DFT results

| Crystal | Space group | System | Theory | Remark | Result | measured |
|---|---|---|---|---|---|---|
| cubic Au4In7Sb | #215 | - | r²SCAN | - | density 9.840 g/cm3; average nearest-neighbor distance ⟨dNN⟩ 2.849 Å; a 6.612 Å; mean Sb-site bond distance (CN = 4) 2.905 Å | - |
| tetragonal Ti2Pt | #139 | - | HISS+SOC | - | computed energy gap 0.00 eV | - |
| cubic MnCo7 | #225 | - | PBEsol | - | frequency of the lowest Γ-point optical mode (negative values denote imaginary frequencies) 132.7 cm^-1 | - |
| orthorhombic Mg2PtO4 | #55 | - | PBEsol | - | electron effective mass 0.84 m_e | - |
| trigonal ordered AlAs0.75Sb0.25 | #156 | - | SG4 | - | bulk modulus B0 67 GPa | - |
| tetragonal Cu2InAlS4 | #121 | - | HISS | - | electron effective mass 0.24 m_e | - |
| hexagonal SrRhSb | #194 | - | PBEsol | - | bulk modulus B0 67 GPa | - |
| monoclinic ordered Sn0.25Si0.75 | #8 | - | HSE06 | - | computed energy gap 0.84 eV | - |
| tetragonal magnesium tin nitride | #122 | - | PET-MAD-S 1.6 (machine-learned potential) | - | frequency of the lowest Γ-point optical mode (negative values denote imaginary frequencies) 172.3 cm^-1 | - |
| hexagonal MnAuGa | #194 | - | PET-OMat-S (machine-learned potential) | - | bulk modulus B0 96 GPa | - |
| monoclinic MgLa2TiO6 | #12 | - | MS1 | - | mean atomic volume 12.3 A^3/atom | MgLa2TiO6 (P21/c): volume = 12.10 Å³/atom (diffraction) |
| orthorhombic Ta3Ti2W | #65 | - | HSE06 | - | enthalpy of formation 0.02 eV/atom | - |
| tetragonal SrLa2Se2F4 | #139 | - | r²SCAN | - | computed lowest direct band-gap energy E_dir 1.872 eV | - |
| triclinic TlTeS | #1 | - | r2SCAN+SOC | - | harmonic mean of the directional hole effective masses 0.330 m_e | - |
| monoclinic TaTi2CN2 | #8 | - | HSE06 | - | net magnetic moment μ 0.39 μB per atom | - |
| tetragonal LiZnPSe4 | #82 | - | MACE-MPA-0 (machine-learned potential) | - | frequency of the lowest Γ-point optical mode (negative values denote imaginary frequencies) 38.28 cm^-1 | - |
| tetragonal Cu4MnSe4 | #121 | at 16 GPa | PET-OMat-S (machine-learned potential) | - | frequency of the lowest Γ-point optical mode (negative values denote imaginary frequencies) 34.56 cm^-1 | - |
| MnPd5 | P-62m | - | TM | not the ground state | near-Fermi-level density of states (DOS, window half-width ≈ 0.2 eV) 1.217 states/eV per atom; near-EF spin polarization 6.50 %; max. atomic spin moment ms 3.947 Bohr magnetons | - |
| BaNiSi | P4/nmm | - | BEEF-vdW | - | mean atomic volume 27.4 A^3/atom | - |
| tetragonal HfRhPtSi | #119 | on the lattice of HfRhPtAl | PBEsol | - | average nearest-neighbor distance ⟨dNN⟩ 2.761 Å; mean Si-site bond distance (CN = 12) 2.806 Å | - |
| cubic TaMn | #221 | - | AM05 | - | near-Fermi-level density of states (DOS, window half-width ≈ 0.2 eV) 0.286 states/eV per atom; ⟨vF⟩ 6.029 10⁵ m/s | - |
| tetragonal MgTi2Zr | #99 | - | r²SCAN | doubtful | ⟨vF⟩ 1.986 10⁵ m/s | - |
| tetragonal Zn5S2Se2Te | #119 | - | HSE06 | - | mean atomic volume 22.9 A^3/atom | - |
| GaAlAs2 | Pmm2 | on the lattice of GaAlP2 | DD-PBE0 | - | computed lowest direct band-gap energy E_dir 1.657 eV | - |